Simulation summary

When ThNiIrGa2 intermetallic in P4/nmm is calculated with DFT-r2SCAN, the mass density is 11.62 g/cm^3, the E_hull (compound itself excluded from the hull) is 57 meV atom⁻¹, the cohesive energy of the solid is 5.38 eV per atom and the density of states at the Fermi energy is 0.77 per eV per atom.
We ran r2SCAN+rVV10 on the lanthanum indium telluride La2In5Te2 in I4/mmm and found that its net magnetic moment μ is 0.00 μ_B/atom.
We ran DFT-r2SCAN on the sodium iridium oxide NaIrO3 in Cmcm and found that its mean atomic volume is 11.2 Å3/atom.
We ran DFT-r2SCAN on SrRu2Sn2 intermetallic in I4/mmm and found that its calculated band gap is 0.00 eV.
We ran r2SCAN+rVV10 on chalcopyrite ZnSnP2 in I-42d and found that its area-weighted mean surface energy from the Wulff construction is 1.00 J/m2, its proportion of the equilibrium particle surface occupied by the dominant facet type is 34 %, its Wulff shape flatness is 1, its elongation of the equilibrium crystal habit is 1.06, its sphericity of the Wulff shape is 0.97 and its formation energy of a 5-nanometer particle is -0.091 eV per atom.
When RbK2SnBS5 in Cm is calculated with r2SCAN+rVV10, the modulus of rigidity is 5 GPa and the E is 14 GPa.
When the (112) surface of ScNi3 in P-4m2 is calculated with DFT-r2SCAN, the workfunction is 4.11 eV.
We ran the Bethe-Salpeter equation (on r2SCAN's bands, from HSE06's gap) on CsMgScSe2S in Cmcm (gap: HSE06) and found that its E_opt (lowest bright exciton, band gap from HSE06) is 2.52 eV.
When the (001) surface plane of FeB-type YPt in Pnma is calculated with DFT-PBEsol, the surface energy is 1.36 J/m2.
We ran DFT-r2SCAN on the (120) surface plane of orthorhombic Fe3B in Pnma and found that its workfunction is 4.14 eV.
When Hf4Al3Ge5 in Pmm2 is calculated with DFT-r2SCAN, the mean atomic volume is 17.7 Å3/atom.
We ran DFT-r2SCAN on Ni4ZnGa3 intermetallic in Cmmm and found that its E_form is -0.35 eV per atom.
When HgIn4Ge4Si5As6 in Cc is calculated with DFT-r2SCAN, the r2SCAN electronic dielectric constant is 15.11.
We ran r2SCAN+rVV10 on CsRh4Pd4Zn2As4 in P4/mmm and found that its net magnetic moment μ is 0.00 μ_B/atom.
We ran r2SCAN+U on the yttrium copper tantalum oxide Y7Cu16TaO32 in P1 (remark: the magnetic order is undecided) and found that its net magnetic moment μ is 0.04 μ_B/atom.
When BiAl(BO3)2 in P-31c is calculated with DFT-HSE06, the calculated minimum direct band gap is 5.63 eV and the calculated E_gap with SO coupling is 4.42 eV.
We ran DFT-r2SCAN on Ga2GeS in P-4m2 and found that its mean atomic volume is 22.2 Å3/atom.
We ran r2SCAN+rVV10 on the (011) surface plane of indium vanadium oxide InVO4 in Pnma and found that its surface energy is 1.04 J/m2.
When the platinum bismuth antimonide Pt3Bi2Sb in Cmcm is calculated with DFT-PBEsol, the E_form is -0.31 eV per atom.
When kesterite Cu2BeSnS4 is calculated with DFT-HSE06, the calculated minimum direct band gap is 1.87 eV, the calculated E_gap with SO coupling is 1.87 eV, the mass density is 4.28 g/cm^3 and the E_hull (compound itself excluded from the hull) is -6 meV atom⁻¹.
Experimentally, TiSi2 (Fddd) has a volume of 14.14 Å³/atom (diffraction). We ran DFT-r2SCAN on C54 TiSi2 in Fddd and found that its mean atomic volume is 14.0 Å3/atom.
We ran DFT-r2SCAN on the (111) surface plane of ordered LiMg0.5Zn0.5P in I-42d and found that its surface energy is 0.72 J/m2.
We ran DFT-r2SCAN on the (211) surface of CaPd3Se4 in Pm-3n and found that its surface energy is 0.64 J/m2.
We ran the study of doping limits (r2SCAN, against HSE06's band edges) on the magnesium cadmium tin arsenide Mg5Cd7Sn12As24 in C2 and found that its p-type doping limit relative to the valence band maximum is 0.21 eV and its n-type doping limit below the conduction band minimum is -0.58 eV.